Computed values

SevenNet-0 (machine-learned potential) gives a neutral In-on-N antisite (site 1 of 6) in InGa3Al2N6 (space group P3m1) (36-atom cell, from the pure elements) a ΔE_f of 5.56 eV.
DFT (PBEsol) gives a (11-20)-oriented surface of 2H-elemental silicon (slab thickness 7.6 Å, H-passivated) an E_vac − E_VBM of 4.89 eV.
DFT (PBEsol) predicts that a neutral O vacancy (site 1 of 5) in Ba3Sr2Ta2Nb2O15 (space group P3m1) (24-atom cell) has a mean outward NN displacement Δr around the defect of 0.227 angstrom and a maximum atomic displacement in the host lattice of 0.268 angstrom.
PBE+D3(BJ) predicts that a two-dimensional crystal of epsilon-indium(II) selenide (space group P-6m2) (2 ML) has an energy of cleavage of 0.30 J m-2.
DFT (PBEsol) gives the (110) surface of RuRhAl2 (space group P4/mmm) (4.2 Å film) an E_surf of 2.56 J m-2.
hybrid DFT (HSE06) predicts that manganous sulfide (MnS) (space group R-3m) has a calculated maximum gap around the Fermi energy of 2.612 eV, a calculated highest occupied to lowest unoccupied eigenvalue gap of 2.612 eV and a largest local spin magnetic moment μ_spin of 4.382 μ_B. In experiments on MnS (α, Fm-3m), the ordered moment is 5 μB (for Mn, 4.2 K).
DFT (PBE) predicts that a (10-10)-oriented surface of ScInN2 (space group R-3m) (3.8-Å-thick slab) has an E_vac − E_VBM of 4.45 eV.
DFT (PBEsol) gives a neutral vacant oxygen site (VO) (next to 2 Ti and 1 Zr) in zirconium titanate (ZrTiO4) (space group Pmc2_1) (24-site supercell) a calculated maximum gap around the Fermi energy of 3.058 eV and a calculated highest occupied to lowest unoccupied eigenvalue gap of 0.068 eV. Measurements on undoped ZrTiO4 (alloy, Pbcn) find a band gap of 3.65 eV (diffuse reflectance at room temperature).
rev-vdW-DF2 predicts that a potassium-on-barium substitution (KBa) in cubic barium metastannate (space group Pm-3m) (25% K doping) has a calculated highest occupied to lowest unoccupied eigenvalue gap of 0.000 eV.
DFT-LDA gives HfGeSi4N8 (space group Pm) (remark: doubtful: it includes the strain energy of another functional's geometry) an enthalpy of formation of -1.16 eV/atom.
DFT-LDA predicts that a (110)-oriented surface of Na4H3F (space group P4/mmm) (9.6-Å-thick slab) has an electron affinity (EA) of 1.15 eV.
DFT (PBEsol) gives HfTiSi4 (space group C2/m) an electronic density of states near the Fermi level (within about 0.4 eV) of 0.281 states/eV per atom.
DFT (PBEsol) predicts that a (001)-oriented surface of gold (Au) (4.1-Å-thick slab) has a workfunction of 5.39 eV. Experimentally, it has a work function of 5.47 eV (fcc, single crystal, (001) face).
rVV10 gives a two-dimensional crystal of SnBiSbTe4 (space group R3m) (2 ML) a calculated smallest valence-to-conduction band gap at the same k-point of 0.434 eV.
SevenNet-l3i5+D3(BJ) (machine-learned potential) gives In3PAs2 (space group C2) a Θ_D (elastic) of 240.6 K.
optB86b-vdW predicts that a (11-20)-oriented surface of InBP2 (space group R3m) (5.4-Å-thick slab) has a calculated smallest valence-to-conduction band gap at the same k-point of 0.399 eV.